Computed values

crystal	symmetry	case	theory	remark	result	measured
PdTl2Cl6	Fm-3m	-	PBEsol	-	polycrystalline longitudinal sound velocity 2.449 km s⁻¹; aggregate shear-wave velocity VS 1.298 km s⁻¹; Debye temperature from elastic constants 147.6 K	-
BiFeB2O6	R-3	on the lattice of YFeB2O6	HSE06	-	calculated energy gap 2.86 eV	-
Zn2Sn2P3As	No. 5	-	HISS	-	average volume per atom 23.0 Å3/atom	-
Sr3SnO4	No. 38	-	HSE06	-	lowest optical-branch frequency at the BZ center (negative for an imaginary mode) -245.0 cm^-1	-
8H-ZnS	-	-	PET-OMAD-S (machine-learned potential)	-	isotropic average of the lattice thermal conductivity tensor at 300 K 30.36 W/(m K); κL perpendicular to c at 300 K 32.26 W/(m K); κL along the c axis at 300 K 26.56 W/(m K); directionally averaged lattice thermal conductivity at 300 K without isotope scattering 33.96 W/(m K)	ZnS (cubic, F-43m): thermal conductivity = 0.27 W/(cm K) (300 K); ZnS (sphalerite, F-43m): thermal conductivity = 26.6 W/(m K) (single crystal, 273 K); ZnS (wurtzite, P63mc): thermal conductivity = 27 W/(m K) (in the basal plane)
GaAlN2	No. 166	at 3 GPa	TPSSh	-	calculated energy gap 3.49 eV	-
Sc3SeTe2	No. 71	-	AM05	-	average volume per atom 23.0 Å3/atom	-
Sr2Cu2SiGe	P-6m2	-	r2SCAN	-	D(E) averaged from about 0.2 eV below to about 0.2 eV above EF 0.685 states/eV per atom; VRH shear modulus G 30.07 GPa; Young's modulus (Voigt–Reuss–Hill average) 77.43 GPa; elastic stiffness constant C11 111.0 GPa; elastic stiffness constant C12 63.95 GPa; elastic stiffness constant C13 27.90 GPa	-
Ba2SrCaTe4	No. 10	-	r2SCAN	without LO-TO splitting	highest phonon wavenumber at q = 0 (without LO–TO splitting) 164 cm^-1	-
Ir2AgZn4	No. 65	-	r2SCAN	-	resistivity ρ at 300 K 5.8 uOhm cm	-
MgZn3Se2Te2	No. 156	at the lattice parameters of CdZn3Se2Te2	r2SCAN	-	mean nearest-neighbor separation 2.559 Å; mean distance between the magnesium site and the 4 closest atoms 2.685 Å	-
Zr2InC	No. 160	-	r2SCAN	-	D(E) averaged from about 0.2 eV below to about 0.2 eV above EF 0.255 states/eV per atom; average Fermi velocity 5.923 10⁵ m/s	-
Sc4PdNi2Cu	No. 166	(10-10) biaxial strain, ε = +0.5%	r2SCAN	-	average volume per atom 16.6 Å3/atom	-
1T-PdTe2	-	uniaxial strain ε = +2% along [11-20]	SevenNet-l3i5 (machine-learned potential)	-	average volume per atom 25.4 Å3/atom	unstrained PdTe2 (P-3m1): volume = 23.90 Å³/atom (113 K, diffraction)
AlAsSnSe	P3m1	-	MACE-MPA-0+D3(BJ) (machine-learned potential)	-	VRH shear modulus G 13.92 GPa; Young's modulus (Voigt–Reuss–Hill average) 34.59 GPa; elastic stiffness constant C11 72.92 GPa; elastic stiffness constant C12 23.45 GPa; elastic stiffness constant C13 9.24 GPa; elastic stiffness constant C33 19.19 GPa	-
PdSnTe4	No. 12	-	rev-vdW-DF2	-	formation energy -0.18 eV per atom	-
MgZn4S4Te	No. 160	-	MACE-MPA-0 (machine-learned potential)	-	average volume per atom 22.5 Å3/atom	-
Al4AsSbBi2	No. 10	at 0.5 GPa	PET-MAD-S 1.6 (machine-learned potential)	-	lowest optical-branch frequency at the BZ center (negative for an imaginary mode) 27.61 cm^-1	-
YRh3Al2	No. 191	-	BEEF-vdW	-	average volume per atom 17.2 Å3/atom	-
In5BAs2Sb4	P3m1	-	PBEsol	doubtful: the cell is unstable against strain in DFT	elastic stiffness constant C11 -39.78 GPa; elastic stiffness constant C12 144.4 GPa; elastic stiffness constant C13 29.98 GPa; elastic stiffness constant C33 96.96 GPa; elastic stiffness constant C44 13.01 GPa	-
Ba2TiSnO6	Fm-3m	-	HSE06	doubtful: the cell and its end members may not have kept one structure	enthalpy of mixing ΔH_mix from the Pm-3m end members BaSnO3 and BaTiO3 -7.409 meV atom⁻¹	-
hcp Ru	-	uniaxial strain ε = +1.5% along [0001]	TPSS	-	D(E) averaged from about 0.2 eV below to about 0.2 eV above EF 0.821 states/eV per atom; average Fermi velocity 6.440 10⁵ m/s	-
Ti2Mo2Ru	No. 139	-	PBEsol	doubtful	intraband plasma energy for polarisation parallel to the c axis 3.612 eV; ρλ product along [001] 24.41 10⁻¹⁶ Ω m²	-
In5Ga2Sb3As4	No. 160	-	HSE06	-	calculated energy gap 0.00 eV	-